DFT results

PBEsol predicts that γ-lead tetragermanate (+3.6% axial strain in the [100] direction) has a calculated bandgap of 3.58 eV. MS-PBEl gives NdNi4Sn (Cmmm) a net spin moment of 0.50 μB per atom. rVV10 gives neon (Im-3m) (remark: doubtful: two programs disagree under rVV10) an average volume per atom of 18.2 Å3/atom. r2SCAN+rVV10 gives Ge2N2O (Imm2) an average volume per atom of 13.6 Å3/atom. In the lab, Ge2N2O (Cmc21) shows a volume of 13.68 Å³/atom (diffraction). MACE-MPA-0 (machine-learned potential) gives BaGa2HfO6 (P4/mmm) an average volume per atom of 11.7 Å3/atom. r2SCAN gives CsGaTe2 (Ama2) a conduction-band effective mass of 0.76 m_e. EAM (force field) predicts that TiMoPt4Ag2 (P-4m2) (remark: without LO-TO splitting) has a maximum zone-center phonon frequency (no LO-TO splitting) of 246 1/cm. r2SCAN predicts that Hf6PtSn (P-3) (biaxial ε_∥ = +3%, (0001) plane) has a density of electronic states g(E) within roughly 0.4 eV on either side of the Fermi level of 0.794 states/eV per atom, a strain energy of 24.21 meV per atom and an average of the two in-plane principal stresses (tension taken as positive) of 6.016 GPa.